Simulation summary

According to hybrid DFT (HSE06), a neutral hydrogen monovacancy (VH) in a sheet of LaHI2 (64-atom cell) has a theoretical widest gap in the density of states around E_F of 2.547 eV, a theoretical E_LUMO − E_HOMO of 1.239 eV, a total magnetization of the cell of 1 Bohr magnetons and a max. atomic spin moment m_s of 0.068 Bohr magnetons.
According to HSE03, an iodine-on-chlorine substitution (ICl) in a sheet of HfS2Cl2 (1 in 12) has a theoretical widest gap in the density of states around E_F of 2.517 eV and a theoretical E_LUMO − E_HOMO of 2.517 eV.
At the HISS level, a neutral sulfur monovacancy (VS) (site 3 of 6) in ZrHf3S6Se2 (space group P3m1) (48-atom cell) (remark: doubtful: a hybrid seldom loses a moment, so this one has probably kept a false state from its start) shows a theoretical widest gap in the density of states around E_F of 1.181 eV, a theoretical E_LUMO − E_HOMO of 0.000 eV, a total magnetization of the cell of 0.000 Bohr magnetons and a max. atomic spin moment m_s of 0.043 Bohr magnetons.
According to DD-RSH-CAM, a silver-on-sodium substitution (AgNa) (site 1 of 2) in NpLi2Na2O5 (space group Cm) (1 in 8) (remark: doubtful) has a theoretical widest gap in the density of states around E_F of 4.897 eV.
At the hybrid DFT (HSE06) level, a sulfur-on-oxygen substitution (SO) in Ca3SiO (space group Imma) (8.33% S) shows a theoretical widest gap in the density of states around E_F of 0.734 eV and a theoretical E_LUMO − E_HOMO of 0.734 eV. As measured, undoped Ca3SiO (Imma) has a band gap of 0.87 eV (powder, diffuse reflectance).
At the r²SCAN+rVV10 level, a neutral Ba vacancy (8-fold site) in Ba3CrO5 (space group I4/mcm) (36-atom cell) shows a theoretical widest gap in the density of states around E_F of 1.176 eV and a theoretical E_LUMO − E_HOMO of 0.000 eV.
According to hybrid DFT (HSE06), a neutral oxygen monovacancy (VO) (3-fold site) in Zr3La4O12 (space group R-3) (38-atom cell) has a theoretical widest gap in the density of states around E_F of 3.048 eV and a theoretical E_LUMO − E_HOMO of 1.309 eV.
At the r²SCAN+D3(BJ)-ATM level, TiLa2MgO6 (space group C2/m) shows a theoretical widest gap in the density of states around E_F of 3.708 eV and a theoretical E_LUMO − E_HOMO of 3.708 eV.
According to r²SCANh, a tin-on-indium substitution (SnIn) in InPbCsCl6 (space group P312) (25% Sn) has a theoretical widest gap in the density of states around E_F of 1.832 eV, a theoretical E_LUMO − E_HOMO of 1.094 eV, a total magnetization of the cell of 1 Bohr magnetons and a max. atomic spin moment m_s of 0.341 Bohr magnetons.
At the DFT (PBEsol) level, Gd5Se2O10Br3 (space group C2/m) shows a theoretical widest gap in the density of states around E_F of 2.739 eV and a theoretical E_LUMO − E_HOMO of 2.739 eV.
According to GW (G0W0 from PBEsol), Sr substituting for Ca (site 1 of 3) in Ca6Si2O (space group P21/c) (1 in 24) has a theoretical widest gap in the density of states around E_F of 0.804 eV and a theoretical E_LUMO − E_HOMO of 0.804 eV.
According to hybrid DFT (HSE06), a neutral magnesium monovacancy (VMg) (next to 3 S and 1 Se) in Cd5Mg2S5Se2 (space group Cm) (28-atom cell) (remark: doubtful: the moment doesn't fit the electron count, so bands are partly filled on this k-mesh) has a theoretical widest gap in the density of states around E_F of 1.206 eV, a theoretical E_LUMO − E_HOMO of 0.000 eV, a total magnetization of the cell of 1 Bohr magnetons and a max. atomic spin moment m_s of 0.314 Bohr magnetons.
According to DFT (PBEsol), P substituting for O in Na2CdTiO4 (space group I-4) (1 in 16) has a theoretical widest gap in the density of states around E_F of 1.185 eV and a theoretical E_LUMO − E_HOMO of 0.407 eV.
At the CAM-B3LYP level, Al substituting for Ga (next to 2 As and 2 Bi) in Ga4As3Bi (space group C2) (1 in 24) (remark: doubtful) shows a theoretical widest gap in the density of states around E_F of 1.743 eV and a theoretical E_LUMO − E_HOMO of 1.743 eV.
At the DD-RSH-CAM level, a nitrogen-on-oxygen substitution (NO) (site 1 of 2) in WNaKO2F4 (space group P4/nmm) (12.5% N) shows a theoretical widest gap in the density of states around E_F of 5.916 eV, a theoretical E_LUMO − E_HOMO of 5.916 eV, a total magnetization of the cell of 1 Bohr magnetons and a max. atomic spin moment m_s of 0.679 Bohr magnetons.
According to DFT (LDA), a neutral tellurium monovacancy (VTe) (site 2 of 6) in Cd2PbTe3 (space group Cm) (36-atom cell) has a theoretical widest gap in the density of states around E_F of 0.722 eV and a theoretical E_LUMO − E_HOMO of 0.722 eV.
According to hybrid DFT (HSE06), Zn2SSe (space group P1) has a theoretical widest gap in the density of states around E_F of 2.688 eV and a theoretical E_LUMO − E_HOMO of 2.688 eV.
According to RS-DDH, neutral interstitial cesium (Cs_i) in Cs3H2F (space group P-3m1) (24-atom cell) has a theoretical widest gap in the density of states around E_F of 4.104 eV, a total magnetization of the cell of 1 Bohr magnetons and a max. atomic spin moment m_s of 0.029 Bohr magnetons.
According to hybrid DFT (HSE06), an iodine-on-selenium substitution (ISe) (next to 2 Mg) in MgCa2BaSe4 (space group Cmcm) (6.25% I) has a theoretical widest gap in the density of states around E_F of 2.634 eV and a theoretical E_LUMO − E_HOMO of 0.000 eV.
At the SG4 level, Al9Ga12GeP20 (space group P3) shows a theoretical widest gap in the density of states around E_F of 1.254 eV and a theoretical E_LUMO − E_HOMO of 0.000 eV.
At the DFT (PBEsol) level, Hf substituting for U in U3O8 (space group P-62m) (11.1% Hf) shows a theoretical widest gap in the density of states around E_F of 1.780 eV and a theoretical E_LUMO − E_HOMO of 0.000 eV. When U3O8 (Amm2) is measured, the band gap is 1.89 eV (film, UV-vis spectroscopy).
At the DD-RSH-CAM level, ZnS (space group Cm) shows a theoretical widest gap in the density of states around E_F of 4.123 eV and a theoretical E_LUMO − E_HOMO of 4.123 eV. When ZnS (phase not stated) is measured, the band gap is 3.54 eV (298 K).
At the hybrid DFT (HSE06) level, a neutral selenium monovacancy (VSe) in NiAs-type MgSe (36-atom cell) shows a theoretical widest gap in the density of states around E_F of 1.583 eV and a theoretical E_LUMO − E_HOMO of 1.583 eV. Experiment gives undoped MgSe (zinc blende, F-43m) a band gap of 4.05 eV (300 K).
At the SCAN+rVV10 level, delafossite CuYO2 (space group R-3m) shows a theoretical widest gap in the density of states around E_F of 2.937 eV and a theoretical E_LUMO − E_HOMO of 2.937 eV. Experimentally, CuYO2 (phase not stated) has an optical gap of 3.5 eV.
At the hybrid DFT (HSE06) level, Zn4Cd4Se7Te (space group Pm) shows a theoretical widest gap in the density of states around E_F of 1.576 eV and a theoretical E_LUMO − E_HOMO of 1.576 eV.
According to optB88-vdW, a lead-on-barium substitution (PbBa) (site 2 of 3) in Hf4Ba5S13 (space group I4/mmm) (1 in 10) has a theoretical widest gap in the density of states around E_F of 0.638 eV and a theoretical E_LUMO − E_HOMO of 0.638 eV.
At the DFT (r2SCAN) level, an aluminum-on-mercury substitution (AlHg) in Ga2HgS2Se2 (space group C2) (1 in 5) shows a theoretical widest gap in the density of states around E_F of 1.698 eV and a theoretical E_LUMO − E_HOMO of 0.000 eV.
According to hybrid DFT (HSE06), CuLaCaSSe2 (space group Cmcm) has a theoretical widest gap in the density of states around E_F of 1.937 eV and a theoretical E_LUMO − E_HOMO of 1.937 eV.
At the r²SCAN+D3(BJ)-ATM level, a phosphorus-on-oxygen substitution (PO) in ZnSrO2 (space group P3121) (1 in 18) shows a theoretical widest gap in the density of states around E_F of 1.377 eV and a theoretical E_LUMO − E_HOMO of 0.835 eV. In the lab, ZnSrO2 (Pnma) shows a band gap of 3.95 eV (nanostructure, optical absorption edge).
According to hybrid DFT (HSE06), Cd substituting for Cu in Cu2MnZrS4 (space group Fmm2) (1 in 8) has a theoretical widest gap in the density of states around E_F of 1.271 eV, a theoretical E_LUMO − E_HOMO of 0.806 eV, a total magnetization of the cell of 1 Bohr magnetons and a max. atomic spin moment m_s of 4.450 Bohr magnetons.
According to B3LYP, Al7P4As2Sb (space group R3m) has a theoretical widest gap in the density of states around E_F of 1.376 eV and a theoretical E_LUMO − E_HOMO of 1.376 eV.
According to GW (G0W0 from HSE06), AlMnY3PS6 (space group P1) (far pair) (remark: not the ground state) has a theoretical widest gap in the density of states around E_F of 1.070 eV and a theoretical E_LUMO − E_HOMO of 1.070 eV.